Simulation summary

Compound  Space group  System  Functional  Remark  V/N [Å³/atom]  experiment
C8H10N14O4  P-1  -1% biaxial strain in the (001) plane  r2SCAN+D3(BJ)  -  9.5  unstrained C8H10N14O4 (P-1): volume 9.96 Å³/atom (150 K, diffraction)
monoclinic Cu2Co2PtAl5  #12  -  PET-OMat-S (machine-learned potential)  -  12.9  -
orthorhombic La4WSe2S  #69  -  SevenNet-l3i5 (machine-learned potential)  -  28.1  -
rhombohedral HgCdSTe  #160  +1% biaxial strain in the (0001) plane  r²SCAN  -  30.9  -
tetragonal Ti2VPtN  #123  -1.5% biaxial strain in the (110) plane  r²SCAN  -  12.8  -
Cu3AgIn5  I-4m2  -  MS2  -  19.6  -
monoclinic Y4Sb3Bi  #13  -  GGA-PBEsol  -  29.1  -
monoclinic Y4Au4SiGe3  #8  -1.2% biaxial strain in the (010) plane  r²SCAN  -  20.5  -
tetragonal YRh2GaGe  #129  -  r²SCAN  -  17.5  -
trigonal Hf2Zr2NbS10  #156  +0.5% biaxial strain in the (0001) plane  r2SCAN+D3(BJ)  -  22.0  -
tetragonal Sr2ZrPtO6  #87  -  GGA-PBEsol  -  12.9  -
tetragonal Nb7Mo  #139  -  PET-OMat-S (machine-learned potential)  -  17.9  -
CsK2InBr4  I4/mmm  -  r²SCAN  -  39.9  -
orthorhombic SbN2F5  #71  -  PET-MAD-S 1.6+D3(BJ) (machine-learned potential)  -  16.8  -
trigonal Mg3Cu2Cd2P4  #164  -  r²SCAN  -  17.6  -
orthorhombic C4H11NO2Se  #31  -  SevenNet-0+D3(BJ) (machine-learned potential)  -  9.0  -
monoclinic In3Ga3AsP5  #6  -  GGA-PBEsol  -  24.3  -
tetragonal Rb2TiBrCl5  #107  -  GGA-PBEsol  -  27.8  -
orthorhombic MnPd5  #38  -0.75% uniaxial strain along [100]  r²SCAN  -  14.9  -
triclinic Rb2Hg3Pb2S8  #2  -  GGA-PBEsol  -  28.3  -
Sc8TeS3  I4mm  -  MACE-MPA-0 (machine-learned potential)  -  21.7  -
orthorhombic CdHg3Te4  #38  -  GGA-PBEsol  -  34.4  -
rhombohedral K5AuAs2  #166  -  MACE-MPA-0 (machine-learned potential)  -  32.2  K5AuAs2 (P63/mmc): volume 34.15 Å³/atom (diffraction)
orthorhombic NiFe3O6  #65  -  GGA-PBEsol  not the ground state; doubtful: the cells may be in different spin or electronic states, so their differences needn't come from the stated change  9.1  -